[r2SCAN+rVV10] rhombohedral Cu2CrBr6 in R-3, no. 148: total magnetic moment per atom = 0.44 μ_B/atom
[r²SCAN] cubic thallium vanadium sulfide in I-43m, no. 217: volume = 27.3 Å^3/atom [experimental value: volume 26.41 Å³/atom (diffraction)]
[M06-2X] rhombohedral rubidium hydride in R3m, no. 160: theoretical smallest valence-to-conduction band gap at the same k-point = 5.675 eV [experimental value: RbH (Fm-3m): optical gap 4.91 eV (at an unstated temperature, by optical transmission)]
[GLLB-SC] Ga2AlB3N2P4 in Cm: theoretical smallest valence-to-conduction band gap at the same k-point = 0.487 eV
[HSE06] Al6PAs5 in P-4m2, at 2 GPa: theoretical VBM–CBM gap = 2.00 eV
[PBEsol] tetragonal TaWGeSi3 in P4mm, no. 99: bulk elastic modulus = 202 GPa
[optB86b-vdW] tetragonal Na2LiSbS4 in P-42m, no. 111 (remark: doubtful): hole effective mass (harmonic mean over directions) = 3.701 m_0
[r²SCAN] orthorhombic TiSi3C4 in Amm2, no. 38, +1% biaxial strain in the (001) plane: lowest ω_opt(Γ) (< 0 if imaginary) = 203.6 1/cm, κl,avg (300 K) = 129.4 W/(m·K), isotopically pure lattice thermal conductivity κ_pure at room temperature, averaged over x, y and z = 143.1 W/(m·K)
[PBEsol] trigonal MnAl2Pd9 in P-3m1, no. 164: volume = 14.3 Å^3/atom
[PET-OMAD-S (machine-learned potential)] A15 Cr3Pt in Pm-3n, no. 223: Hill-averaged shear modulus GH = 74.98 GPa, Hill-averaged Young's modulus = 205.3 GPa, elastic stiffness c11 = 383.4 GPa, elastic stiffness c12 = 199.5 GPa, elastic stiffness c44 = 65.41 GPa, Poisson's ratio (Hill) = 0.369
[PBEsol] monoclinic Rb2ZrF4Cl2 in C2/m, no. 12: static dielectric constant ε0 = 7.8
[HSE06] Zr2TaSiC4 in P3m1 (remark: without LO-TO splitting): top zone-centre optical mode = 756 1/cm